According to PBEsol, ZrPbO4 (space group P2/c) has a calculated electronic band gap of 1.80 eV.

According to HSE06, AgSrAsO4 (space group P21) has a calculated electronic band gap of 3.63 eV.

According to HSEsol, RuIn32As7P24 (space group P1) has a calculated electronic band gap of 1.35 eV.

At the HSE06 level, MnCa2Ge2O7 (space group P-421m) shows a calculated electronic band gap of 3.38 eV.

At the HSE06 with spin-orbit coupling level, bismuth monotelluride (space group P-3m1) shows a calculated electronic band gap of 0.00 eV.

Experimentally, CoP2 (P21/c) has a band gap of 0.34 eV (powder, temperature dependence of resistivity). According to HSE06, cobalt diphosphide (space group P21/c) has a calculated electronic band gap of 0.77 eV.

Measurements on HfO2 (phase not stated) find a band gap of 5.8 eV. According to DD-RSH-CAM with spin-orbit coupling, hafnium dioxide (space group Pbcn) has a calculated electronic band gap of 7.66 eV.

At the DD-r2SCANH with spin-orbit coupling level, CuAu-ordered GaAlAs2 (space group P-4m2) shows a calculated electronic band gap of 1.84 eV.

At the r2SCAN+rVV10 level, LiGeON (space group Pca21) shows a calculated electronic band gap of 4.08 eV.

Experiment gives Y2Ti2O5S2 (I4/mmm) a band gap of 1.9 eV. According to HSE06, YTOS (space group I4/mmm) has a calculated electronic band gap of 1.98 eV.

According to HSE06, Co2Y3B2N3 (space group I4/mmm) has a calculated electronic band gap of 0.00 eV.

At the r2SCAN level, Sc6GeTe5 (space group C2/m) shows a calculated electronic band gap of 0.00 eV.

At the r2SCAN+rVV10 level, In2K3Te4 (space group Pnnm) shows a calculated electronic band gap of 0.00 eV.

According to HSE06, manganese hexacyanoosmate(II) (space group P-31m) has a calculated electronic band gap of 4.23 eV.

According to r2SCAN, TlTc2Ti3 (space group P4/mmm) has a calculated electronic band gap of 0.00 eV.

According to G0W0 with spin-orbit coupling, double perovskite Ba2MgWO6 (space group Fm-3m) has a calculated electronic band gap of 4.76 eV.